LaFAt₂ (R3m) was studied in r²SCAN+D3(BJ), where its volume equals 32.9 A^3/atom. Within SCAN0, ordered Cs₀.₅K₀.₅GeSb (P3m1) is found to have a calculated bandgap energy of 1.19 eV. Within HISS, MnNi6Ga (P-6m2) is found to have a volume of 11.9 A^3/atom. Within DFT (PBEsol), boron monoarsenide (P4₂/mnm) is found to have a conduction-band effective mass of 0.37 m0. magnesium telluride (R3̄m) was studied in rev-vdW-DF2, where its calculated bandgap energy equals 2.00 eV. As measured, MgTe (F-43m) has a band gap of 3.6 eV. Ba₂MnSO₆ (P4/mmm) was studied in r²SCAN+rVV10 (remark: not the ground state), where its magnetic moment per atom equals 0.36 μ_B/atom. CrSCl (Pmmn) was studied in TASK, where its magnetic moment per atom equals 1.00 μ_B/atom. FeSnPb (Ima2) (spin polarisation off) was studied in BLYP (remark: doubtful: it includes the strain energy of another functional's geometry), where its energy difference E − E(FM start) equals 595.6 meV per Fe atom. RbCaSbBr6 (P-31m) was studied in GW (G0W0 from r²SCAN), where its calculated bandgap energy equals 3.04 eV. Sc4Bi3Se (Cmmm) (at 4.5 GPa) was studied in DFT (PBEsol), where its average DOS within approximately ±0.2 eV of the Fermi level equals 0.380 states/eV per atom. Within DFT-LDA, Pd₃SnSSe₄ (P3m1) (remark: doubtful: it includes the strain energy of another functional's geometry) is found to have an E_form of -0.33 eV atom⁻¹. KHgF₃ (Pm3̄m) was studied in r2SCAN meta-GGA, where its polycrystalline Poisson's ratio ν (Hill average) equals 0.395, its polycrystalline longitudinal elastic wave velocity vl equals 3.830 km/s, its vt (polycrystal) equals 1.596 km/s and its Debye temperature from elastic wave velocities equals 203.5 K. Within DFT (PBEsol), Fe2NiZnC (P4/mmm) is found to have an average DOS within approximately ±0.2 eV of the Fermi level of 0.809 states/eV per atom, a DOS spin polarization near EF of -31.85 %, a Hill shear modulus of 96.04 GPa, an E_Hill of 251.1 GPa, an elastic tensor component C12 of 149.3 GPa and an elastic tensor component C13 of 104.5 GPa. Within DFT (PBEsol), SrRhAg₂F₈ (I4̄m2) (external pressure of 2 GPa) is found to have a magnetic moment per atom of 0.08 μ_B/atom. delta-TiH2 (Fm-3m) (+1% uniaxial strain along [110]) was studied in PET-MAD-S 1.6 (machine-learned potential) (remark: doubtful: the cells may differ in a second way, such as a distortion that only some of them made, so their differences needn't come from the stated change; without LO-TO splitting), where its top zone-centre optical mode equals 1333 cm^-1. Within r²SCAN+rVV10, Ni6Al5Pb (Cmmm) is found to have an E_form of -0.43 eV atom⁻¹. Within r²SCAN+D3(BJ), ZnSe (Fm-3m) is found to have a mass density of 6.505 g/cc, a ⟨dNN⟩ of 2.641 Å, a cell parameter a of 5.282 Å and a smallest separation between any zinc atom and another atom of 2.641 Å. As measured, ZnSe (F-43m) has a density of 5.27 g/cm³ (Irtran 4). Mg2SnTe4 (I-42m) was studied in HSE06 hybrid DFT, where its mass density equals 4.399 g/cc, its ⟨dNN⟩ equals 2.772 Å, its cell parameter a equals 6.509 Å, its unit cell dimension c equals 12.08 Å and its average Sn-site bond length (4 nearest neighbors) equals 2.760 Å. Within r2SCAN meta-GGA, Ti₆AuIn (Pm3̄) (external pressure of 1.5 GPa) (remark: doubtful: the average over energy may be far from the value at the Fermi level itself, and can even change the other way) is found to have an average DOS within approximately ±0.2 eV of the Fermi level of 0.934 states/eV per atom. ordered Sr₀.₅Ca₀.₅NbO₃ (Pmn2₁) (under uniaxial strain of +0.75% in the [010] direction) was studied in r2SCAN meta-GGA, where its volume equals 12.7 A^3/atom. Hf₂Mn (I4/mmm) was studied in r2SCAN meta-GGA, where its calculated bandgap energy equals 0.00 eV. Within r2SCAN meta-GGA, La₂Rh₂PdSn₃ (Amm2) (under biaxial strain of +1% in the (001) plane) is found to have a maximum first-shell bond length around lanthanum of 3.595 Å and an ε⊥ (normal to the (001) plane) of -1.162 %. ZrHfSi (I4/mmm) was studied in TM, where its E_form equals -0.75 eV atom⁻¹. ordered K₀.₅Na₀.₅SrCl₃ (R3) (-2.4% biaxial (101̄0) strain at constant perpendicular cell length) was studied in HSE06 hybrid DFT (remark: doubtful), where its mh* (harmonic average over directions) equals 1.570 m0. K₂Li₂HfS₄ (C2/m) (+3.38% shear, axes [010] and [001]) was studied in r2SCAN meta-GGA (remark: doubtful), where its mh* (harmonic average over directions) equals 0.772 m0. Within HSE06 hybrid DFT, YLuH2O2S2 (Pm) is found to have an E_onset (α = 10 μm⁻¹) of 4.721 eV, a R at 589 nm of 13.85 %, an index of refraction at 589 nm of 2.186, a k at 589 nm of 0.000, an index of refraction at 193 nm of 2.700 and a k at 193 nm of 1.237. Ir2Rh3Pt2 (C2/m) was studied in vdW-DF2, where its average DOS within approximately ±0.2 eV of the Fermi level equals 1.395 states/eV per atom. Within HSEsol, CoPtCu₅ (R3m) is found to have a volume of 12.2 A^3/atom. K₂Ta₄V₂O₁₃ (C2/m) was studied in r2SCAN meta-GGA, where its magnetic moment per atom equals 0.00 μ_B/atom. alpha-elemental boron (R3̄m) (under biaxial strain of +0.8% in the (112̄0) plane) was studied in r2SCAN meta-GGA, where its conduction-band effective mass equals 0.61 m0. When unstrained B (β-rhombohedral, R-3m) is measured, the electron mass is 4.5 m_e. Within HSE06 hybrid DFT, Sr₂RuPt₃Si₄ (P4̄m2) is found to have a volume of 17.9 A^3/atom. NaPdSb (P6₃/mmc) was studied in HSE06 hybrid DFT, where its volume equals 19.5 A^3/atom.